Calculated properties

r2SCAN+U predicts that Fe$_3$Cr$_2$P$_6$TeO$_{24}$ (space group R3, rhombohedral) has a cell volume per atom of 11.8 Å³ per atom.
DFT-r2SCAN gives Sc$_4$HfP$_5$ (space group Immm, orthorhombic) a cell volume per atom of 18.5 Å³ per atom.
DFT-r2SCAN gives Pd$_5$Pt$_2$Cu (space group Immm, orthorhombic) a cell volume per atom of 14.6 Å³ per atom.
DFT-r2SCAN predicts that TaVW$_4$ (space group P4/mmm, tetragonal) has a cell volume per atom of 15.7 Å³ per atom.
r2SCAN+U predicts that Sr$_3$LaFe$_4$O$_{12}$ (space group Im-3m, cubic) has a cell volume per atom of 11.6 Å³ per atom.
DFT-r2SCAN gives Mg8Rh2Ag (space group Cmmm) a cell volume per atom of 18.9 Å³ per atom.
DFT-r2SCAN gives CsLa(SO$_4$)$_2$ (space group P2$_1$/c, monoclinic) a cell volume per atom of 15.8 Å³ per atom. Experimentally, it has a volume of 15.53 Å³/atom (diffraction).
r2SCAN+rVV10 predicts that Pb$_4$GeS$_5$ (space group I4, tetragonal) has a cell volume per atom of 25.2 Å³ per atom.
r2SCAN+rVV10 predicts that KErSnBr$_6$ (space group P312, trigonal) has a cell volume per atom of 35.8 Å³ per atom.
DFT-r2SCAN gives CsCl-type LaZn (space group Pm-3m, cubic) a cell volume per atom of 26.4 Å³ per atom. Experiment gives it a volume of 26.37 Å³/atom (diffraction).
r2SCAN+U predicts that Cs$_3$U$_2$SCl$_{10}$ (space group I4/mmm, tetragonal) has a cell volume per atom of 36.9 Å³ per atom.
DFT-r2SCAN predicts that ZrPd8Zn2 (space group C2/m) has a cell volume per atom of 15.1 Å³ per atom.